Simulation summary

[r2SCAN+U+rVV10] PaTiCl6 in C2/m: Pa magnetic moment = 1.00 Bohr magnetons, Ti magnetic moment = 1.49 Bohr magnetons
[r2SCAN+U+rVV10] CrIrBr6 in C2: Cr magnetic moment = 2.91 Bohr magnetons
[r2SCAN] CaFeO3 in Pnma: Fe magnetic moment = 3.15 Bohr magnetons [observed: ordered moment = 3.5 μB (for Fe, the larger of two Fe moments, in a spiral model, at 15 K, by neutron diffraction, on a powder)]
[r2SCAN] Ag2NiRhF8 in P2/m: Ag magnetic moment = -0.20 Bohr magnetons, Ni magnetic moment = 1.55 Bohr magnetons, Rh magnetic moment = -0.13 Bohr magnetons
[r2SCAN+rVV10] Ba2AgGa in R3m: Ga magnetic moment = -0.07 Bohr magnetons
[r2SCAN] MnNi2Al3 in P4/mmm: Mn magnetic moment = 3.11 Bohr magnetons
[r2SCAN+rVV10] Cu2PuBr8 in C2/m: Cu magnetic moment = -0.08 Bohr magnetons, Pu magnetic moment = 4.21 Bohr magnetons
[r2SCAN+rVV10] CuCrP2Se6 in C2: Cr magnetic moment = 2.92 Bohr magnetons